Calculated properties

formula & symmetry & case & functional & remark & result & measured \\
\hline
Li2TaNbO6 & R3 & - & GGA-PBEsol & - & stiffness matrix element C44 74.47 GPa; Poisson's ratio (Voigt–Reuss–Hill average) 0.238; longitudinal wave velocity of the polycrystalline aggregate 6.070 km/s; transverse acoustic velocity vT in polycrystalline form 3.560 km/s; elastic Debye temperature θD 536.5 K & - \\
AsCdPd5 & P4/mmm, no. 123 & substitutional Zn on the Pd site (12-fold site), 20% Zn doping & GGA-PBEsol & - & D(E) averaged from about 0.4 eV below to about 0.4 eV above EF 0.335 states/eV per atom & - \\
CrSi4W & Cmmm, no. 65 & - & LDA & - & lattice parameter a 4.429 Å; b 7.641 Å; unit-cell edge length c 4.419 Å; D_calc 7.732 g/cm^3; avg. NN distance rNN 2.520 Å; smallest interatomic separation 2.478 Å & - \\
HgMg2Se3 & Imm2 & - & RPBE & - & average volume per atom 30 A^3/atom & - \\
O4SnTi & Cmmm, no. 65 & - & HSE06 & - & calculated band gap Eg 3.3 eV & - \\
S3Se3Sn2Ti & R3, no. 146 & 2D slab, 2-layer-thick film & LDA & doubtful & electron work function 6.2 eV & - \\
AlCu2InO4 & P-3m1, no. 164 & neutral In vacancy, 32 atoms per supercell & GGA-PBE & doubtful & net spin magnetic moment per cell 3 Bohr magnetons & - \\
delta′-dititanium nitride & I41/amd, no. 141 & - & GGA-PBEsol & - & formation enthalpy -1.5 eV per atom & Ti2N (P42/mnm): formation enthalpy -397.4 kJ/mol (handbook value quoted as experimental) \\
PbSeO3 (lead selenite) & P21/m, no. 11 & (001) surface plane, d_slab = 6.4 Å & HSE06@PBE & - & electron affinity χ 2.0 eV & - \\
Al4CuRu & I422, no. 97 & (100) surface plane, d_slab = 5.9 Å & GGA-PBEsol & - & electron work function 4.1 eV & - \\
SSe5Sn3 & - & neutral Se vacancy (site 2 of 5) in a sheet, 27 atoms per supercell & GGA-PBE & doubtful & VBM depth below vacuum 4.8 eV & - \\
kesterite Ag2Se4SiZn & - & (100) surface plane, d_slab = 15.0 Å & GGA-PBE & - & γ_surf 0.3 J m-2 & - \\